TPSS predicts that monoclinic LiP3O8 (space group C2/m) has a calculated band gap of 4.8 eV.
PBEsol+DMFT gives hexagonal LiZrPd2 (space group P63/mmc) a calculated band gap of 0.0 eV.
HSEsol predicts that orthorhombic InAl3N2P2 (space group Cmm2) has a calculated band gap of 0.0 eV.
HSE06 hybrid DFT gives tetragonal americium oxychloride (space group P4/nmm) (ε = +2.25% along [110], all other strain components zero) (remark: doubtful) a calculated band gap of 2.3 eV.
In the lab, GaP (P63mc) shows a band gap of 2.19 eV (nanostructure, film, 10 K, photoluminescence excitation). SCAN+rVV10 predicts that wurtzite gallium phosphide has a calculated band gap of 1.6 eV.
Experimentally, unstrained SiO2 (phase not stated) has a band gap of 9.0 eV (300 K). DFT-LDA predicts that SiO2 (space group P6322) (-0.8% uniaxial strain along [11-20]) has a calculated band gap of 5.4 eV.
DFT (PBEsol) predicts that trigonal Mn2Co3In (space group P-3m1) has a calculated band gap of 0.0 eV.
r2SCAN+D3(BJ) predicts that cubic Rb2LiAsF6 (space group Fm-3m) (under uniaxial strain of -3.6% in the [001] direction) has a calculated band gap of 4.9 eV.
HSE06 hybrid DFT gives orthorhombic La2Ag3Pd (space group Pmm2) (in the La2Ag3Ni lattice) a calculated band gap of 0.0 eV.
HSE06 hybrid DFT predicts that tetragonal CsRbZn2Bi2 (space group P4mm) has a calculated band gap of 0.0 eV.
HSE06 hybrid DFT predicts that monoclinic Ti2NbSiGe5 (space group C2) (pressure: 2 GPa) has a calculated band gap of 0.0 eV.
DFT (PBEsol) predicts that rhombohedral La3Ir7Pd2 (space group R-3m) has a calculated band gap of 0.0 eV.
HSE06+D3 predicts that monoclinic C2HgN2Se2 (space group P21/c) (under uniaxial strain of -3% in the [010] direction) has a calculated band gap of 3.2 eV.
SOGGA predicts that orthorhombic Zr2VNi4Si4 (space group Imm2) has a calculated band gap of 0.0 eV.
DFT (PBEsol) gives HgF2 (space group P42/mnm) (remark: doubtful) a calculated band gap of 0.4 eV.
B1WC gives In2Ti2O7 (space group C2/m) (+1% biaxial strain in the (001) plane) a calculated band gap of 4.6 eV.
SCAN predicts that tetragonal TlAlPAs (space group I41md) has a calculated band gap of 0.0 eV.
HSEsol gives tetragonal Cd2SeTe (space group P4/nmm) a calculated band gap of 0.0 eV.
HSE12s gives tetragonal Y2PdMn3Ga4 (space group P-4m2) a calculated band gap of 0.0 eV.
BLYP predicts that rhombohedral BaNiSe2O8 (space group R-3) has a calculated band gap of 1.7 eV.
SCAN gives trigonal Hf4ZrS9Se (space group P3m1) a calculated band gap of 0.7 eV.
As measured, unstrained ZnO (phase not stated) has a band gap of 3.37 eV (direct, bulk, approximate). DD-RSH-CAM predicts that trigonal zinc oxide (space group P3m1) (under uniaxial strain of +1.2% in the [11-20] direction) has a calculated band gap of 3.2 eV.
r2SCAN0 predicts that orthorhombic GeH2ClI (space group Pna21) (pressure: 2 GPa) has a calculated band gap of 5.3 eV.
DFT-LDA gives rhombohedral HfZr7C4O (space group R3m) a calculated band gap of 0.0 eV.
rVV10 predicts that triclinic C11H7AuIN (space group P-1) (pressure: 8 GPa) has a calculated band gap of 1.8 eV.
DFT (PBEsol) gives trigonal GaAl4BSb6 (space group P3m1) a calculated band gap of 0.0 eV.
HSE06 hybrid DFT predicts that BaVF6 (space group R-3) has a calculated band gap of 3.2 eV.
HSE06 hybrid DFT gives rhombohedral HgIrF6 (space group R-3) a calculated band gap of 2.0 eV.
HSE06 hybrid DFT predicts that trigonal VSn2PtSe8 (space group P3m1) has a calculated band gap of 0.0 eV.
CAM-B3LYP predicts that Rb2Li2ZrSe4 (space group C222) has a calculated band gap of 6.1 eV.
r2SCAN-L predicts that Ge3Sn (space group Fm-3m) has a calculated band gap of 0.0 eV.
r2SCAN meta-GGA predicts that orthorhombic Au4Pt3 (space group Imm2) (in the Ru4Pt3 lattice) has a calculated band gap of 0.0 eV.